DFT results

Calculations on Ba2Pt3CuSn4 (space group P-4m2) with HSEsol+SOC yield an average DOS within approximately ±0.2 eV of the Fermi level of 0.410 states/eV per atom.
With EAM (force field), we obtain for Co3Ni4Pt (space group P2/m) an incompressibility of 188 GPa.
With r2SCAN+rVV10, we obtain for Ta2MoSe4Te2 (space group P-6m2) a V/N of 24 Å^3/atom.
Calculations on C2H8N2 (space group P21/c) (at 4 GPa) with rVV10 yield an electron effective mass m* of 0.58 m_0.
With WC, we obtain for Fe7TlN2 (space group P4/mmm) a net magnetization of 1.3 Bohr magnetons per atom.
Calculations on La2Cu2S5 (space group P42/m) with PET-OMat-S (machine-learned potential) yield a G_VRH of 21.36 GPa, a modulus of elasticity (Hill average) of 57.78 GPa, an elastic constant C11 of 94.22 GPa, an elastic constant C12 of 54.42 GPa, an elastic constant C13 of 39.36 GPa and an elastic constant C33 of 135.9 GPa.
With MACE-MPA-0 (machine-learned potential), we obtain for Pb3Si2C3 (space group Fmm2) (remark: doubtful: it relaxed to a cell whose proportions differ from the given one's by over 8%) a V/N of 20 Å^3/atom.
Calculations on Ni2SiGe (space group Fm-3m) (at 12 GPa) with optB88-vdW yield a V/N of 12 Å^3/atom.
With DFT (r2SCAN), we obtain for YCuZnIn2 (space group I4mm) (on the lattice of YCuZnAl2) an avg. NN distance r_NN of 2.498 Å and a mean In-site bond distance (CN = 8) of 2.719 Å.
With vdW-DF2, we obtain for Mg3LaY2Ag3 (space group Amm2) a V/N of 26 Å^3/atom.
With PET-MAD-S 1.6 (machine-learned potential), we obtain for In2Al4P3Sb3 (space group P3m1) (-1% biaxial strain in the (0001) plane) a strain energy E_s of 1.995 meV/atom and a mean in-plane normal stress in the tension-positive convention of -1.223 GPa.
Calculations on C2Cl3N (space group P21/c) (at 1.5 GPa) with r2SCAN+D3(BJ) yield a directionally averaged hole effective mass (harmonic mean) of 2.770 m_0.
Calculations on A15 V3Ga (space group Pm-3n) (spins ferromagnetic) with DFT (LDA) yield an average DOS within approximately ±0.2 eV of the Fermi level of 1.850 states/eV per atom.
When FeBr2 (P-3m1) is measured, the saturation moment per atom is 1.416 μB (in a saturating field, 4.2 K, magnetization above the metamagnetic transition at 3.15 T). Calculations on FeBr2 (space group C2/m) with rVV10 (remark: not the ground state) yield a net magnetization of 0.0 Bohr magnetons per atom.
Calculations on TiAlO3 (space group Pnma) with DFT-PBEsol yield an average DOS within approximately ±0.4 eV of the Fermi level of 0.431 states/eV per atom, a spin polarization near E_F of 97.04 % and a largest local magnetic moment (spin contribution) of 0.906 Bohr magnetons.
With optB88-vdW, we obtain for KIrSe2 (space group R-3m) an electron effective mass m* of 0.34 m_0.
With DFT-PBEsol, we obtain for Co3Ni3GeSi5 (space group Pmm2) (-1% biaxial strain in the (001) plane) a theoretical energy gap of 0.0 eV.
Calculations on Sn2Si11C (space group Imm2) with PET-OMat-S (machine-learned potential) yield an elastic-constant Debye temperature T_D of 459.3 K.
Experimentally, MnGa4 (Im-3m) has an ordered moment of 0.8 μB (for Mn, at 1.5 K, by neutron powder diffraction, on a polycrystal). Calculations on MnGa4 (space group Im-3m) with rVV10 (remark: not the ground state) yield an average DOS within approximately ±0.2 eV of the Fermi level of 0.420 states/eV per atom, a spin polarization near E_F of 49.07 % and a largest local magnetic moment (spin contribution) of 0.668 Bohr magnetons.
With DFT (r2SCAN), we obtain for Hf2ZrTiO8 (space group C2/m) (+0.5% biaxial strain in the (001) plane) a directionally averaged hole effective mass (harmonic mean) of 2.100 m_0, a strain energy E_s of 0.547 meV/atom and a mean in-plane normal stress in the tension-positive convention of 1.628 GPa.
With hybrid DFT (HSE06), we obtain for Ta2Nb2Ni5 (space group Immm) an average DOS within approximately ±0.2 eV of the Fermi level of 0.613 states/eV per atom.
Calculations on CoRhAu (space group P4/nmm) with DFT (r2SCAN) (remark: doubtful) yield a formation energy of 0.1 eV per atom.
Calculations on LaLu2Co2B2O3 (space group I4/mmm) with DFT (r2SCAN) yield an average DOS within approximately ±0.2 eV of the Fermi level of 0.266 states/eV per atom.
With DFT (r2SCAN), we obtain for Co2RuNi2Al5 (space group P4mm) a V/N of 12 Å^3/atom.
Calculations on C7H6N2 (space group P21) (at 1 GPa) with HSE06+D3 yield a theoretical E_g^dir of 4.475 eV.
With MACE-MPA-0+D3(BJ) (machine-learned potential), we obtain for Pb2Lu2ZnW2O12 (space group R-3) a V/N of 13 Å^3/atom.
With mTASK, we obtain for TaVNi4 (space group Pmmn) an average DOS within approximately ±0.4 eV of the Fermi level of 0.488 states/eV per atom.
With TM, we obtain for Mn3Si2Te6 (space group P-31c) (remark: not the ground state) a theoretical energy gap of 0.0 eV.
Calculations on PbAsSe (space group Pnna) with revTPSS yield an average DOS within approximately ±0.4 eV of the Fermi level of 0.396 states/eV per atom.
With MVS, we obtain for CrFe2AuN (space group P4/mmm) an average DOS within approximately ±0.2 eV of the Fermi level of 0.720 states/eV per atom, a spin polarization near E_F of -40.13 % and a largest local magnetic moment (spin contribution) of 2.785 Bohr magnetons.
Calculations on HfTiSnS6 (space group R-3) (+2.25% uniaxial strain along [11-20], other dimensions held) with HSE06+D3 yield an avg. NN distance r_NN of 2.488 Å, a shortest S–X distance (X in the first shell) of 2.419 Å and a maximum first-shell S–neighbour separation r_max of 2.591 Å.
Calculations on InVF6 (space group Fm-3m) with PET-OMat-S (machine-learned potential) yield a V/N of 17 Å^3/atom.